Calculated properties

At the r2SCAN level, Y2SrS3 (P-3m1, no. 164) shows a formation energy of -2.4 eV/atom.

At the PBEsol level, Pd4V3Ta (I4mm, no. 107) shows a formation energy of -0.2 eV/atom.

According to OFR2, Bi3Ag4Mg4Sb (I4mm, no. 107) (remark: doubtful: it includes the strain energy of another functional's geometry) has a formation energy of -0.1 eV/atom.

According to LDA, a 2D sheet of ZnSr2O2I2 (I4/mmm, no. 139) (number of layers: 1) (remark: doubtful: it includes the strain energy of another functional's geometry) has a formation energy of -2.3 eV/atom.

According to r2SCAN, BaCaMg2P2H2 (Imma) has a formation energy of -0.9 eV/atom.

At the SevenNet-0 (machine-learned potential) level, Ni6HfSi6 (P6/mmm, no. 191) shows a formation energy of -0.6 eV/atom.

At the vdW-DF level, Al3GaInY2N7 (Cm, no. 8) (remark: doubtful: it includes the strain energy of another functional's geometry) shows a formation energy of -1.1 eV/atom.

At the r2SCAN level, W13Ta3 (Amm2, no. 38) shows a formation energy of -0.1 eV/atom.

According to r2SCAN+rVV10, Ru2MnMo2Ta (I4/mmm, no. 139) (remark: doubtful: it includes the strain energy of another functional's geometry) has a formation energy of 0.1 eV/atom.

According to r2SCAN, Ag2Ra2LiNaAs4 (C222, no. 21) has a formation energy of -0.7 eV/atom.

At the r2SCAN level, ZnCaSi2N4 (I-4, no. 82) shows a formation energy of -1.1 eV/atom.

According to HSE06+D3(BJ), Mo3NbS4Se4 (Cm, no. 8) (remark: doubtful: it includes the strain energy of another functional's geometry) has a formation energy of -0.9 eV/atom.

At the PBEsol level, AgCu2Ti3S8 (R-3m, no. 166) shows a formation energy of -0.9 eV/atom.

At the MACE-MPA-0 (machine-learned potential) level, Bi2GaAlO8 (Immm, no. 71) shows a formation energy of -1.6 eV/atom.

According to r2SCAN, B5P2AsBiSb (P1) has a formation energy of 0.1 eV/atom.

According to HSE06, Ba3As2Bi (P-62m, no. 189) has a formation energy of -1.2 eV/atom.

According to r2SCAN-L, SnCa2Te3 (Immm, no. 71) (remark: doubtful: it includes the strain energy of another functional's geometry) has a formation energy of -1.3 eV/atom.

According to HSE06, CrK3H6 (Fm-3m, no. 225) has a formation energy of -0.3 eV/atom.

According to LDA, spinel Sn3N4 (Fd-3m, no. 227) (remark: doubtful: it includes the strain energy of another functional's geometry) has a formation energy of -0.1 eV/atom.

According to PBEsol, RuWV4 (Cmmm, no. 65) has a formation energy of -0.2 eV/atom.

According to r2SCAN, Ru4TiSiGe2 (Pmmm, no. 47) has a formation energy of -0.5 eV/atom.

According to r2SCAN, Ir2TbB2 (Fddd, no. 70) has a formation energy of -0.8 eV/atom.

According to HSE06, Cs2LiSb (Cmcm) has a formation energy of -0.5 eV/atom.

At the LDA level, Ge6SnTe8 (R-3, no. 148) (remark: doubtful: it includes the strain energy of another functional's geometry) shows a formation energy of 0.0 eV/atom.

At the PBEsol level, Zr4N5 (C2/m) shows a formation energy of -1.7 eV/atom.

At the PET-OMat-S (machine-learned potential) level, Fe2YLaCSi2 (Cm, no. 8) shows a formation energy of -0.6 eV/atom.

According to r2SCAN, AuCu2Ag5 (Pmm2, no. 25) has a formation energy of 0.0 eV/atom.

According to LAK, Ag2YLaCa2Te6 (C2/m, no. 12) (remark: doubtful: it includes the strain energy of another functional's geometry) has a formation energy of -1.2 eV/atom.

According to r2SCAN, Ag2PdF5 (C2/c, no. 15) (remark: doubtful: it includes the strain energy of another functional's geometry) has a formation energy of -1.4 eV/atom.

At the PBEsol level, Al8Ni4CoMn3 (I4/mmm, no. 139) shows a formation energy of -0.5 eV/atom.

According to PBEsol, CoPt (P-3m1) has a formation energy of 0.0 eV/atom. Experiment gives CoPt (P4/mmm) a formation enthalpy of -25 kJ/mol (thermochemical compilation).

At the r2SCAN+SOC level, RuSn2 (I4/mcm) shows a formation energy of -0.1 eV/atom.